First-principles data

SCAN gives rhombohedral magnesium tin nitride (MgSnN2) (No. 160) (at 2.5 GPa) a computed bandgap energy of 0.00 eV. When MgSnN2 (alloy, Fm-3m) at ambient pressure is measured, the band gap is 2.3 eV.
vdW-DF2 gives cubic CuTa (No. 221) a ΔHf of 0.19 eV atom⁻¹.
MACE-MPA-0 (machine-learned potential) gives silicon (Si) (remark: without LO-TO splitting) a highest Γ-point phonon frequency of 424 1/cm. Experiment gives it a highest zone-centre phonon of 15.56 THz (diamond, Raman spectroscopy).
PET-OMat-S (machine-learned potential) gives zincblende Sn0.5Ge0.5 (at 6 GPa) (remark: without LO-TO splitting) a highest Γ-point phonon frequency of 250 1/cm.